Calculated properties

crystal, space group, method, cell volume per atom [Å3/atom], experimental value
Rb2NaTlW2O8, P-3m1, HSE06, 19.1, -
Ba3B4O8Cl2, P2/c, r²SCAN+rVV10, 17.5, -
potassium manganese palladium fluoride K4MnPd3F12, P-1, HSE06, 15.3, -
potassium silver cerium bromide K2AgCeBr6, Fm-3m, r²SCAN, 36.8, -
delta-vanadium pentoxide, C2/c, PBE+U, 10.6, V2O5 (Pmmn): volume 12.65 Å³/atom (diffraction)
NH2TeF5, P2_1, r²SCAN+D4, 12.1, "volume 12.69 Å³/atom (160 K, diffraction)"
Sc4Rh7Ge6, Im-3m, r²SCAN, 15.8, -
Ca2FeSeCl4, P-1, r²SCAN+U+rVV10, 26.7, -
Eu2(CN2)F2, P-3m1, r²SCAN, 16.5, -
Lu4O4SeS, C2/c, PBE, 16.1, -
RuIr2B2, P63/mmc, r²SCAN, 11.2, -
potassium rhenium chloride KReCl5, C2/c, r²SCAN, 29.1, -